r²SCAN predicts that Hg2Zn3S4Te in Cm, no. 8 has a lattice constant a of 7.012 Å, a lattice constant b of 4.072 Å, a lattice constant c of 16.89 Å, a density of 5.930 g/cm³, a mean distance to the nearest neighbour of 2.431 Å and a mean distance from S to its 4 nearest neighbours of 2.477 Å.
r²SCAN predicts that S substituting for Cu (2-fold site) in Cu4O3 in I41/amd (1 in 16) has a lattice constant a of 5.804 Å, a lattice constant c of 9.892 Å, a mean distance from the doped site to its 2 nearest neighbours of 1.970 Å and a change in volume per atom of 0.477 %.
r²SCAN gives Tl on the Ge site (TlGe) in PdGeS in Pca2_1, no. 29 (sublattice concentration 1/8) a lattice constant a of 5.969 Å, a lattice constant b of 5.986 Å, a lattice constant c of 5.942 Å, a mean distance from the doped site to its 4 nearest neighbours of 2.628 Å and a change in volume per atom of 2.486 %.
r²SCAN gives Pb on the Al site (PbAl) (next to 3 N) in Ga3Al3N4As2 in P3m1, no. 156 (sublattice concentration 1/9) a lattice constant a of 3.436 Å, a lattice constant c of 17.37 Å, a mean distance from the doped site to its 3 nearest neighbours of 2.564 Å and a change in volume per atom of 3.812 %.
r²SCAN predicts that Ge substituting for Ga (site 3 of 4) in InGa4P4As in Imm2 (1 in 12) has a lattice constant a of 3.976 Å, a lattice constant b of 3.943 Å, a lattice constant c of 28.05 Å, a mean distance from the doped site to its 4 nearest neighbours of 2.457 Å and a change in volume per atom of 0.974 %.
r²SCAN predicts that W on the Ti site (WTi) in C11b Ti2Pd (sublattice concentration 1/18) has a lattice constant a of 3.090 Å, a lattice constant c of 10.01 Å, a mean distance from the doped site to its 14 nearest neighbours of 2.932 Å and a change in volume per atom of -0.039 %.
rVV10 predicts that Ga on the Ge site (GaGe) in PdGeSe4 in P-1, no. 2 (sublattice concentration 1/6) has a lattice constant a of 3.737 Å, a lattice constant b of 6.021 Å, a lattice constant c of 6.467 Å, a mean distance from the doped site to its 6 nearest neighbours of 2.635 Å and a change in volume per atom of -0.323 %.
HSE06 predicts that Ba on the Ra site (BaRa) in Ra2LuSbO6 in Fm-3m, no. 225 (Ba doping level: 25%) has a lattice constant a of 8.422 Å, a mean distance from the doped site to its 12 nearest neighbours of 2.968 Å and a change in volume per atom of -0.760 %.
PBEsol gives a (010)-cut slab of Au4AgSn (~13 Å thick, indexed on the ordered crystal's axes) a lattice constant a of 5.036 Å, a lattice constant b of 5.042 Å, a mean distance to the nearest neighbour of 2.835 Å and a height between the outermost atoms of 11.57 Å.
r²SCAN predicts that In on the Si site (InSi) (next to 2 Nb, 9 Si and 3 Ta) in TaNb2Si6 in C222, no. 21 (sublattice concentration 1/24) has a lattice constant a of 4.813 Å, a lattice constant b of 8.349 Å, a lattice constant c of 6.614 Å, a mean distance from the doped site to its 14 nearest neighbours of 2.915 Å and a change in volume per atom of 1.840 %.
HSE06 gives Mn substituting for Sc in Sc6MoO12 in R-3 (1 in 18) a lattice constant a of 9.262 Å, a lattice constant c of 8.666 Å and a change in volume per atom of -0.282 %.
r²SCAN predicts that Ta on the Cu site (TaCu) in chalcopyrite CuBSe2 in I-42d, no. 122 (sublattice concentration 1/8) has a lattice constant a of 5.311 Å, a lattice constant c of 9.776 Å, a mean distance from the doped site to its 4 nearest neighbours of 2.448 Å and a change in volume per atom of 1.960 %.
PBEsol predicts that a 2D slab of ZnBi2F12 has a lattice constant a of 5.209 Å, a lattice constant b of 5.553 Å and a height between the outermost atoms of 7.625 Å.
r²SCAN predicts that Sc4PdIn3 in P4/mmm has a lattice constant a of 3.309 Å and a lattice constant c of 15.54 Å.
r²SCAN gives Rb2MnSe2 in Ibam, no. 72 (remark: not the ground state) a lattice constant a of 7.304 Å, a lattice constant b of 13.80 Å and a lattice constant c of 6.657 Å. Experimentally, Rb2MnSe2 (Ibam) has a = 7.352, b = 13.711, c = 6.574 Å (diffraction, on the paper's own axes).
r²SCAN+rVV10 predicts that MoW11S6Te18 in P31m, no. 157 has a lattice constant a of 5.956 Å and a lattice constant c of 27.66 Å.
HSE06 gives Cs2TlVSe4 in I-42m, no. 121 a lattice constant a of 8.663 Å, a lattice constant c of 7.828 Å, a density of 4.731 g/cm³, a mean distance to the nearest neighbour of 2.706 Å and a shortest distance between two atoms of 2.273 Å.
PBEsol gives Au on the Cu site (AuCu) (next to 8 Al, 4 Cu and 2 Ni) in PtNi2Cu3Al6 in Fmm2, no. 42 (sublattice concentration 1/6) a lattice constant a of 5.931 Å, a lattice constant b of 5.959 Å, a lattice constant c of 17.65 Å, a mean distance from the doped site to its 14 nearest neighbours of 2.783 Å and a change in volume per atom of 2.005 %.
r²SCAN predicts that Mn6Ga5Al in Cmmm, no. 65 has a lattice constant a of 3.797 Å, a lattice constant b of 11.39 Å, a lattice constant c of 7.486 Å, a density of 7.234 g/cm³, a mean distance to the nearest neighbour of 2.661 Å and a shortest distance between two atoms of 2.654 Å.
PBEsol gives h-BaTiO3 a lattice constant a of 5.687 Å and a lattice constant c of 13.88 Å. In the lab, it shows a = 5.724, c = 13.965 Å (6-layer polytype).
r²SCAN predicts that BaAuZn2Ge in I4mm, no. 107 has a lattice constant a of 4.447 Å and a lattice constant c of 11.14 Å.
PBEsol gives Cu on the Co site (CuCo) in CsCoCl3 in P6_3/mmc, no. 194 (sublattice concentration 1/6) a lattice constant a of 7.130 Å, a lattice constant c of 5.791 Å, a mean distance from the doped site to its 6 nearest neighbours of 2.431 Å and a change in volume per atom of 0.215 %.
r²SCAN gives Li on the Mg site (LiMg) (9-fold site) in Mg4La3Sc in P4/mmm, no. 123 (Li doping level: 12.5%) a lattice constant a of 3.850 Å, a lattice constant c of 15.71 Å, a mean distance from the doped site to its 9 nearest neighbours of 3.289 Å and a change in volume per atom of -0.591 %.
r²SCAN predicts that SnGe6Si in I-4, no. 82 has a lattice constant a of 5.761 Å and a lattice constant c of 11.46 Å.
r²SCAN gives Li on the Mg site (LiMg) (next to 8 Mg and 6 Zn) in Mg4Zn3 in R-3, no. 148 (sublattice concentration 1/16) a lattice constant a of 12.30 Å, a lattice constant c of 5.715 Å, a mean distance from the doped site to its 14 nearest neighbours of 3.026 Å and a change in volume per atom of -1.316 %.
r²SCAN gives Ni on the Mn site (NiMn) in MnFeSi2 in Fm-3m, no. 225 (sublattice concentration 1/8) a lattice constant a of 5.489 Å, a mean distance from the doped site to its 8 nearest neighbours of 2.435 Å and a change in volume per atom of 0.091 %.
r²SCAN gives Li on the Si site (LiSi) in HfNi2Si2 in I4/mmm, no. 139 (Li doping level: 10%) a lattice constant a of 3.726 Å, a lattice constant c of 9.597 Å, a mean distance from the doped site to its 5 nearest neighbours of 2.256 Å and a change in volume per atom of -0.169 %.
r²SCAN+D3(BJ) gives Mg substituting for Bi in tetradymite-type Bi2Te2Se in R-3m (1 in 14) a lattice constant a of 4.273 Å, a lattice constant c of 30.79 Å, a mean distance from the doped site to its 6 nearest neighbours of 2.901 Å and a change in volume per atom of -2.042 %.
r²SCAN predicts that Be on the Si site (BeSi) (12-fold site) in TiSi2 in C2/c, no. 15 (sublattice concentration 1/20) has a lattice constant a of 3.526 Å, a lattice constant b of 13.44 Å, a lattice constant c of 3.559 Å, a mean distance from the doped site to its 12 nearest neighbours of 2.736 Å and a change in volume per atom of -0.885 %.
r²SCAN predicts that N on the O site (NO) (site 2 of 3) in KLaTi2O6 in Imm2, no. 44 (sublattice concentration 1/24) has a lattice constant a of 5.513 Å, a lattice constant b of 7.829 Å, a lattice constant c of 5.543 Å, a mean distance from the doped site to its 2 nearest neighbours of 2.012 Å and a change in volume per atom of 0.512 %.
PBEsol predicts that Ge substituting for Al in Pu3Al in P4mm (1 in 8) has a lattice constant a of 4.556 Å, a lattice constant c of 3.767 Å, a mean distance from the doped site to its 12 nearest neighbours of 3.075 Å and a change in volume per atom of 0.029 %.
r²SCAN predicts that Bi substituting for Te (next to 3 Hg and 1 Zn) in MgHg2ZnTe4 in R3m (1 in 16) has a lattice constant a of 4.539 Å, a lattice constant c of 44.93 Å, a mean distance from the doped site to its 4 nearest neighbours of 2.772 Å and a change in volume per atom of 0.279 %.